First-principles data

orthorhombic Zn3S2Se in No. 44, (100) slab, 9.6 Å thick film by HSE06@PBE => theoretical band gap 3.4 eV
tetragonal SnSiO4 in No. 113 by DFT-PBEsol => theoretical band gap 2.1 eV
Rh in Fm-3m, (111) surface, 10.9 Å film by PBE+SOC => theoretical band gap 0.0 eV [measured: bulk Rh (Fm-3m): band gap 0 eV (a metal, no gap)]
half-Heusler NiMnSb, (110) slab, 6.2 Å thick film by DFT (LDA) => theoretical band gap 0.0 eV [measured: bulk NiMnSb (C1_b half-Heusler, F-43m): band gap 0 eV (metallic, no gap)]
trigonal Al2NP in No. 156, (11-20) slab, 5.2 Å thick film by DFT (LDA) => theoretical band gap 1.4 eV
clinoenstatite-type magnesium metagermanate by HSE06@PBE => theoretical band gap 4.5 eV [measured: MgGeO3 (Pbca): optical gap 5.68 eV (polycrystal, 295 K, diffuse reflectance)]
orthorhombic magnesium zinc oxide MgZnO2 in No. 65 by PBE+D3(BJ) => theoretical band gap 2.0 eV [measured: MgZnO2 (alloy, P63mc): band gap 4.5 eV (film)]
AlN in F-43m by PBE+D3(BJ) => theoretical band gap 3.3 eV [measured: band gap 5.34 eV (zincblende)]
trigonal lead tin selenide Pb2SnSe3 in No. 164, (11-20) slab, 8.6 Å thick film by revTPSS => theoretical band gap 0.9 eV [measured: Pb2SnSe3 (alloy, Fm-3m): band gap 0.1 eV (film, doped, 2 K, infrared Landau-level magneto-spectroscopy)]
cubic strontium titanium oxide in No. 221 by GW (G₀W₀@PBE) => theoretical band gap 3.3 eV [measured: band gap 3.2 eV (powder, photoelectrochemical photocurrent spectrum)]
monoclinic MgCuClBr3 in No. 8, free-standing 2D crystal, 2 ML by DFT (LDA) => theoretical band gap 0.0 eV
trigonal magnesium zinc oxide MgZn5O6 in No. 157 by HSE06@PBE => theoretical band gap 3.0 eV
chalcopyrite copper gallium selenide, (110) slab, 9.8 Å thick film by DFT-PBE => theoretical band gap 1.1 eV [measured: bulk CuGaSe2 (I-42d): band gap 1.6 eV]
zinc-blende ZnSe, (110) slab, 11.8 Å thick film by DFT-HSE06 => theoretical band gap 3.0 eV [measured: bulk ZnSe (sphalerite, F-43m): band gap 2.58 eV (at Γ)]
beta-quartz silicon dioxide by DFT-HSE06 => theoretical band gap 7.3 eV [measured: SiO2 (phase not stated): band gap 9.0 eV (indirect)]
Na2BiSbO6 in R3 by DFT-PBE => theoretical band gap 1.5 eV
hexagonal lanthanum vanadium oxide La3VO6 in No. 189 by HSEsol => theoretical band gap 2.0 eV
rhombohedral GeSb2Se4 in No. 160 by HSE03 => theoretical band gap 0.3 eV
cubic silver lithium sulfide AgLiS in No. 216 by PBE+D3 => theoretical band gap 0.6 eV
rhombohedral CSi7 in No. 160, (11-20) slab, 9.1 Å thick film by DFT (LDA) => theoretical band gap 0.0 eV
orthorhombic niobium vanadium oxide Nb3VO8 in No. 71 by DFT-PBEsol => theoretical band gap 0.0 eV
α-hafnium, (10-10) slab, 16.6 Å thick film by DFT-PBEsol => theoretical band gap 0.0 eV [measured: bulk Hf (hcp, P63/mmc): band gap 0 eV (a metal, no gap)]
cubic SiC7 in No. 215 by WC => theoretical band gap 2.6 eV
Pb2SSe in P3m1 by WC => theoretical band gap 1.0 eV [measured: PbS0.5Se0.5 (alloy, Fm-3m): band gap 0.33 eV (300 K)]
Ga5P3As2 in R3m, (11-20) surface, 7.9 Å film by PBE0 => theoretical band gap 2.5 eV [measured: bulk GaAs0.4P0.6 (alloy, F-43m): band gap 2.1 eV (300 K)]
orthorhombic NaSi2N3 in No. 36, (110) slab, 4.8 Å thick film by HSE06@PBE => theoretical band gap 3.9 eV
orthorhombic titanium niobium boride TiNbB2 in No. 38, (010) slab, 6.5 Å thick film by r2SCAN+rVV10+SOC => theoretical band gap 0.0 eV
rhombohedral SbInSeTe2 in No. 160, free-standing 2D crystal, 3 ML by DFT (LDA) => theoretical band gap 0.0 eV
gallium(III) nitride (GaN), thin film exposing the (001) face, t ≈ 8 Å, outermost Ga atoms replaced with Al by RPBE => theoretical band gap 2.4 eV
monoclinic tantalum vanadium carbide Ta5VC6 in No. 12, (100) slab, 13.2 Å thick film by DFT (LDA) => theoretical band gap 0.0 eV
orthorhombic SiGe in No. 44, (010) slab, hydrogen-terminated film, 19.4 Å thick by RPBE => theoretical band gap 0.4 eV [measured: Si0.5Ge0.5 (alloy, amorphous): optical gap 1.43 eV (film, hydrogenated a-Si,Ge:H, about 50 at.% Ge, magnetron sputtered, Tauc plot)]
rhombohedral indium aluminum oxide InAlO3 in No. 155 by PBE0@PBE => theoretical band gap 4.6 eV